Task: estimate the PBEsol result for the (11-20) surface plane of hexagonal Hf4ZnAlN2 (P-6m2, No. 187) (6.4 Å thick film).
Answer: theoretical band gap 0.00 eV

Q: What does WC give for CoPd5HfGe4 (Amm2)?
A: The theoretical band gap is 0.00 eV.

Q: What does v2-sregTM give for a (100)-oriented film of Sc5HfN4 (approximately 13 Å thick, indexed in the unit cell of the ordered structure)?
A: The theoretical band gap is 0.00 eV.

Q: What does optB88-vdW give for triclinic Lu4Sc2IrO12 (P1, No. 1)?
A: The theoretical band gap is 0.29 eV.

Task: estimate the r2SCAN result for the (10-10) surface plane of hexagonal Sc2Fe3Si (P63/mmc, No. 194) (4.2 Å thick film).
Answer: theoretical band gap 0.00 eV

Q: What does HISS+SOC give for the (100) surface plane of orthorhombic Cs2HgClBr3 (Immm, No. 71) (8.2 Å thick film)?
A: The theoretical band gap is 2.58 eV.

Task: estimate the r2SCAN result for the (11-20) surface plane of trigonal Ag2Al7 (P-31m, No. 162) (7.6 Å thick film).
Answer: theoretical band gap 0.00 eV

Q: What does HISS give for an ultrathin sheet of monoclinic CuC4N2H4Cl2 (C2/m, No. 12) (thickness 1 layer)?
A: The theoretical band gap is 3.58 eV.

Q: What does HSE06+D3(BJ) give for an ultrathin sheet of monoclinic TiMoSe4 (Cm, No. 8) (2 monolayers)?
A: The theoretical band gap is 0.00 eV.

Q: What does PBEsol give for Co6Ga4SnGe3 (C2) (remark: doubtful: it relaxed to a cell whose proportions differ from the given one's by over 8%)?
A: The theoretical band gap is 0.00 eV.

Q: What does WC give for the (100) surface plane of tetragonal TaRhNiZn (I-4m2, No. 119) (3.9 Å thick film)?
A: The theoretical band gap is 0.00 eV.

Q: What does HISS give for the (11-20) surface of BaSrPd2P2 (P-3m1) (4.1 Å film)?
A: The theoretical band gap is 0.00 eV.

Task: estimate the SCAN result for monoclinic InAlBP3 (Cm, No. 8).
Answer: theoretical band gap 0.91 eV

Q: What does PBEsol give for the (100) surface plane of tetragonal ordered Mg0.2Zn0.8Se (I-4, No. 82) (13.5 Å thick film)?
A: The theoretical band gap is 1.24 eV.

Task: estimate the HSE12s result for L-Mg2NF.
Answer: theoretical band gap 3.79 eV

Q: What does r²SCANh give for tetragonal BeAg2SnS4 (I-4, No. 82)?
A: The theoretical band gap is 2.12 eV.

Q: What does TPSSh give for wurtz-stannite AgCd2GaSe4?
A: The theoretical band gap is 1.33 eV.
Experiment gives it a band gap of 1.7 eV (293 K, optical absorption edge).

Q: What does HSE06 give for orthorhombic MnPd4Zn3 (Pmmm, No. 47)?
A: The theoretical band gap is 0.00 eV.

Task: estimate the HSE06 result for the (001) surface plane of monoclinic TiNbSi4 (C2/m, No. 12) (14.3 Å thick film).
Answer: theoretical band gap 0.00 eV

Task: estimate the HSE06 result for the (11-20) surface plane of hexagonal ScNbN2 (P63/mmc, No. 194) (7.6 Å thick film) (remark: doubtful: the k-points may have missed a band edge, or a crossing of bands).
Answer: theoretical band gap 0.23 eV

Task: estimate the HSE06 result for an ultrathin sheet of InSiS3.
Answer: theoretical band gap 2.91 eV

Q: What does r2SCAN give for HfZr5Si3 (Amm2)?
A: The theoretical band gap is 0.00 eV.

Q: What does r2SCAN give for Ag4Cu (C2/m)?
A: The theoretical band gap is 0.00 eV.

Q: What does BEEF-vdW give for the (100) surface plane of monoclinic InGa3Al2P6 (C2, No. 5) (11.7 Å thick film)?
A: The theoretical band gap is 1.36 eV.

Q: What does HISS give for tetragonal Cs2HgSnTe4 (I-42m, No. 121)?
A: The theoretical band gap is 1.73 eV.

Q: What does PBEsol+DMFT give for L12 PtNi3?
A: The theoretical band gap is 0.00 eV.

Task: estimate the HSE12 result for orthorhombic MoCo3 (Pmmn, No. 59).
Answer: theoretical band gap 0.00 eV

Q: What does LDA give for monoclinic TaCo (P21/m, No. 11)?
A: The theoretical band gap is 0.00 eV.

Task: estimate the PBEsol result for the (001) surface of ScCr2Te4 (C2/m) (18.4 Å film).
Answer: theoretical band gap 0.00 eV

Task: estimate the HSE12s result for the (010) surface plane of monoclinic Ta2W2C3Si (C2/m, No. 12) (4.6 Å thick film).
Answer: theoretical band gap 0.00 eV

Task: estimate the r2SCAN result for tetragonal Nb3MoCo2Cu2 (P4mm, No. 99).
Answer: theoretical band gap 0.00 eV

Task: estimate the B3PW91 result for monoclinic K2PbSnGeSe4 (Cm, No. 8).
Answer: theoretical band gap 1.72 eV